Simulation summary

crystal, space group, case, functional, computed band gap [eV], measured
Sr2BaAs2, P-3m1, -, GLLB-SC, 3.00, -
LaCaNaBr6, P3, -1.5% biaxial strain in the (11-20) plane, SCAN0, 6.00, -
GaAl2As2Sb, I-4m2, at 6 GPa, HSE06, 1.67, -
PdCo4Pt, P2/m, -, N12, 0.00, -
AlAuSeTe, I2_12_12_1, -, DD-r2SCANH, 1.30, -
La2PtPdP2, P-6m2, -2% biaxial strain in the (0001) plane, SOGGA, 0.00, -
Mo2TaCN2, Cm, -, HSE06, 0.00, -
Bi2Na2O2SSe, P4mm, +0.75% uniaxial strain along [001], OFR2, 1.08, -
Co5WTi4, P4/mmm, -, HSE06, 0.00, -
β-SrCN2, -, -, HSE06, 4.37, -
TaRbF6, Fm-3m, +2% uniaxial strain along [111], SCAN, 7.20, -
Pd5MnP, P4/mmm, on the lattice of MnNi5P, HSE12, 0.00, -
ZnPdF4, I-4, -, HSE06, 3.76, -
AgLiO, Cmmm, -, PBEsol, 0.00, -
NbZrLaO6, P312, -, HSE06, 5.31, -
MgO2, Pa-3, -, DD-PBE0, 8.41, "MgO2 (Pa-3): optical gap 4.41 eV (nanostructure, UV-Vis absorption)"